{"compound": "ZrNi4Zn", "space_group": "F-43m, no. 216", "system": "+1.6% biaxial strain in the (110) plane", "method": "DFT-PBEsol", "density ρ [g/cm^3]": 8.550, "mean distance to the closest neighbouring atom [Å]": 2.479, "minimum first-shell distance around Ni [Å]": 2.315, "longest Ni–X distance (X = first-shell neighbor) [Å]": 2.423, "ε_⊥ (normal to the (110) plane) [%]": -1.336}
{"compound": "zincblende vanadium mononitride", "method": "DFT-PBE", "remark": "not the ground state", "density ρ [g/cm^3]": 4.925, "mean distance to the closest neighbouring atom [Å]": 1.923, "a [Å]": 4.441, "shortest interatomic distance involving V [Å]": 1.923, "experimental value": "VN (face-centred cubic, Fm-3m): density 6.13 g/cm³"}
{"compound": "ordered In0.5Ga0.5N", "space_group": "P3m1, no. 156", "method": "DFT (LDA)", "density ρ [g/cm^3]": 6.755, "mean distance to the closest neighbouring atom [Å]": 1.977, "a [Å]": 3.324, "unit-cell parameter c [Å]": 5.460, "average distance from the Ga site to its 4 nearest neighbors [Å]": 1.981}
{"compound": "KScHf2O6", "space_group": "Amm2, no. 38", "method": "DFT-PBE", "density ρ [g/cm^3]": 6.370, "mean distance to the closest neighbouring atom [Å]": 2.095, "a [Å]": 8.200, "lattice parameter b [Å]": 5.704, "unit-cell parameter c [Å]": 5.986, "average distance from the Sc site to its 11 nearest neighbors [Å]": 2.716}
{"compound": "B2 NiMn", "space_group": "Pm-3m, no. 221", "method": "DFT-PBEsol", "density ρ [g/cm^3]": 7.988, "mean distance to the closest neighbouring atom [Å]": 2.485, "a [Å]": 2.869, "average distance from the Mn site to its 12 nearest neighbors [Å]": 2.613, "experimental value": "a = 2.98 Å (diffraction)"}
{"compound": "cadmium sulphide", "space_group": "P-6m2, no. 187", "method": "PBE+D3(BJ)", "density ρ [g/cm^3]": 5.873, "mean distance to the closest neighbouring atom [Å]": 2.742, "a [Å]": 3.721, "unit-cell parameter c [Å]": 3.407, "shortest interatomic distance involving Cd [Å]": 2.742, "experimental value": "CdS (hexagonal, P63mc): density 4.82 g/cm³ (298 K)"}
{"compound": "delafossite PtCoO2", "method": "DFT-PBEsol", "density ρ [g/cm^3]": 11.76, "mean distance to the closest neighbouring atom [Å]": 1.913, "a [Å]": 2.808, "unit-cell parameter c [Å]": 17.74, "average distance from the Pt site to its 2 nearest neighbors [Å]": 1.991, "experimental value": "a = 2.82, c = 17.8 Å (delafossite)"}
{"compound": "TiYTa2O8", "space_group": "C2, no. 5", "method": "DFT-PBE", "density ρ [g/cm^3]": 7.431, "mean distance to the closest neighbouring atom [Å]": 1.966, "a [Å]": 6.832, "lattice parameter b [Å]": 10.79, "unit-cell parameter c [Å]": 4.994, "β (conventional cell) [deg]": 130.5}
{"compound": "Y2TlGaO6", "space_group": "R3, no. 146", "method": "DFT-r2SCAN", "density ρ [g/cm^3]": 6.918, "mean distance to the closest neighbouring atom [Å]": 2.080, "a [Å]": 5.556, "unit-cell parameter c [Å]": 14.76, "average distance from the Tl site to its 6 nearest neighbors [Å]": 2.341}
{"compound": "ordered CuTe0.5Se0.5", "space_group": "P-6m2, no. 187", "method": "DFT-PBE", "density ρ [g/cm^3]": 7.272, "mean distance to the closest neighbouring atom [Å]": 2.643, "a [Å]": 4.049, "unit-cell parameter c [Å]": 5.366, "average distance from the Te site to its 6 nearest neighbors [Å]": 2.719}
{"compound": "MnFe2PtCo8", "space_group": "Pmm2, no. 25", "method": "DFT-PBEsol", "density ρ [g/cm^3]": 10.54, "mean distance to the closest neighbouring atom [Å]": 2.456, "a [Å]": 3.530, "lattice parameter b [Å]": 3.538, "unit-cell parameter c [Å]": 10.52, "average distance from the Co site to its 12 nearest neighbors [Å]": 2.486}
{"compound": "Ag4HfSe2S2", "space_group": "P-42_1m, no. 113", "method": "DFT-PBEsol", "density ρ [g/cm^3]": 6.577, "mean distance to the closest neighbouring atom [Å]": 2.502, "a [Å]": 6.056, "unit-cell parameter c [Å]": 11.46, "average distance from the Hf site to its 4 nearest neighbors [Å]": 2.478}